First-principles data

Within PBE, Ag3Cl4Li (space group C2/m) is found to have a cell parameter a of 12.97 Å, a lattice constant b of 3.879 Å, a lattice constant c of 6.804 Å, a density of 4.653 g/cm³, a mean NN distance of 2.708 Å and a lattice angle β of the conventional cell of 100.1 degrees.

A vanadium-for-tin substitution in Ge2O6Sn (space group C2/c) (substitution level 1/4) was studied in r²SCAN, where its cell parameter a equals 9.984 Å, its lattice constant b equals 9.001 Å, its lattice constant c equals 5.595 Å, its avg. dopant–NN distance (6 neighbors) equals 1.960 Å and its change in average atomic volume equals -1.054 %.

Within PBEsol, N5Sc4Y (space group R-3m) is found to have a cell parameter a of 3.215 Å and a lattice constant c of 39.38 Å.

Within PBE, rock-salt sodium fluoride is found to have a cell parameter a of 4.695 Å, a density of 2.695 g/cm³, a mean NN distance of 2.348 Å and a shortest nearest-neighbor distance of 2.348 Å. Experiment gives NaF (Fm-3m) a = 4.62 Å (cubic) and a density of 2.78 g/cm³ (villiaumite).

Within PBEsol, a silicon-for-antimony substitution (site 1 of 3) in Ga2In4P3Sb3 (space group Pmm2) (substitution level 1/6) is found to have a cell parameter a of 4.155 Å, a lattice constant b of 4.268 Å, a lattice constant c of 18.35 Å, an avg. dopant–NN distance (4 neighbors) of 2.558 Å and a change in average atomic volume of -2.576 %.

A titanium-for-tantalum substitution in C2NbTa (space group P4/mmm) (dopant: Ti, 12.5%) was studied in r²SCAN, where its cell parameter a equals 3.159 Å, its lattice constant c equals 4.468 Å, its avg. dopant–NN distance (6 neighbors) equals 2.221 Å and its change in average atomic volume equals -0.467 %.

Within r²SCAN+rVV10, a phosphorus-for-tellurium substitution (site 5 of 7) in Mo3SeTe7W (space group P3m1) (substitution level 1/28) is found to have a cell parameter a of 3.505 Å, a lattice constant c of 27.97 Å, an avg. dopant–NN distance (3 neighbors) of 2.387 Å and a change in average atomic volume of -0.789 %.

Within r²SCAN, W2Mo2Ge3Si5 (space group Pm) is found to have a cell parameter a of 4.592 Å, a lattice constant b of 4.599 Å and a lattice constant c of 7.968 Å.

A molybdenum-for-tungsten substitution (next to 6 Se) in Se3TeW2 (space group P3m1) (substitution level 1/8) was studied in rev-vdW-DF2, where its cell parameter a equals 3.360 Å, its lattice constant c equals 13.35 Å, its avg. dopant–NN distance (6 neighbors) equals 2.557 Å and its change in average atomic volume equals 0.097 %.

GeSSeSn (space group R3m) was studied in r²SCAN, where its cell parameter a equals 3.980 Å and its lattice constant c equals 21.57 Å.

orthorhombic Bi2Se3 (space group Pnma) was studied in r²SCAN+D3(BJ), where its cell parameter a equals 11.97 Å, its lattice constant b equals 4.118 Å, its lattice constant c equals 11.53 Å, its density equals 7.654 g/cm³, its mean NN distance equals 2.776 Å and its average interlayer spacing equals 5.983 Å. Experimentally, it has a = 11.83, b = 4.09, c = 11.62 Å (diffraction, on the paper's own axes). Experimentally, Bi2Se3 (R-3m) has a density of 7.51 g/cm³ (298 K).

A sheet of Hf2S3Se3Zr was studied in PBE, where its cell parameter a equals 3.721 Å, its lattice constant b equals 19.31 Å and its height difference Δz between the highest and lowest atoms equals 3.259 Å.